Calculated properties

When ScAu2FeO4 [C2/m] (+0.5% biaxial strain in the (001) plane) is calculated with vdW-DF-cx, the magnetic moment per atom is 0.0 μB per atom.
When ordered Hf0.5Ti0.5O2 [#113] is calculated with SevenNet-0 (machine-learned potential), the average volume per atom is 12 Å³ per atom.
We ran HSE06 hybrid DFT on ordered Ge0.5Sn0.5O2 [#65] and found that its calculated band gap Eg is 2.8 eV.
When GaSb (gallium(III) antimonide) [#205] (under an applied pressure of 2 GPa) is calculated with DFT (PBEsol), the D_calc is 6.339 g/cc, the mean nearest-neighbour (NN) spacing is 2.627 Å and the smallest separation between any gallium atom and another atom is 2.627 Å. Experiment gives GaSb (zincblende, F-43m) at ambient pressure a density of 5.614 g/cm³.
We ran optB88-vdW on WMo3S3Te5 [#8] ([010], [001] shear strain component = +3.6%) and found that its electron effective mass is 0.65 m0.
We ran DFT (PBEsol) on SiO2 (silicon(IV) oxide) [#139] and found that its a-axis lattice constant is 9.022 Å, its lattice parameter c is 5.282 Å, its D_calc is 1.856 g/cc, its mean nearest-neighbour (NN) spacing is 1.619 Å and its smallest separation between any silicon atom and another atom is 1.617 Å. Experimentally, SiO2 (hexagonal) has a density of 2650 kg/m³ (298 K).
When PbHfO3 (lead hafnium oxide) [#99] is calculated with DFT (PBEsol), the D_calc is 10.28 g/cc, the mean nearest-neighbour (NN) spacing is 2.134 Å, the a-axis lattice constant is 4.097 Å and the mean distance between the hafnium site and the 5 closest atoms is 2.048 Å.
When Ga3P2N [#36] (uniaxial strain ∥ [001]: +0.8%) is calculated with DFT (PBEsol), the reciprocal of the direction-averaged inverse hole effective mass is 0.493 m0, the total energy per atom referenced to zero strain is 0.707 meV per atom and the σ (uniaxial, tension positive) is 1.745 GPa.
We ran LAK on BiNb2AsS4 [#164] and found that its density of states within about 0.2 eV of the Fermi energy is 0.238 states/eV per atom.
When wurtzite aluminium antimonide [#186] is calculated with r²SCAN+rVV10, the average volume per atom is 29 Å³ per atom. As measured, AlSb (F-43m) has a volume of 28.86 Å³/atom (diffraction).
When Ti3GeO8 [#156] is calculated with rigid-ion Morse (force field), the average volume per atom is 23 Å³ per atom.
When Co4N (tetracobalt nitride) [#215] is calculated with MACE-MPA-0 (machine-learned potential), the ΔHf is 0.3 eV per atom.